DFT results

formula	measured	theory	wavenumber of the lowest-lying q = 0 optical phonon at the HSE06 level (negative for an unstable mode) [1/cm]	maximum HSE06 phonon frequency at Γ (no NAC) [1/cm]	HSE06-calculated lowest vibrational frequency among modes that double the unit cell (negative for an unstable mode) [1/cm]	largest imaginary phonon frequency (HSE06, given as negative, 0 if none) [1/cm]	maximum phonon frequency (HSE06) [1/cm]
cubic BaZrO3	highest zone-centre phonon 516 cm⁻¹ (cubic perovskite, single crystal, infrared reflectivity with Kramers-Kronig analysis)	harmonic phonons in HSE06 (as a correction to r²SCAN's)	100	496	-21	-21	811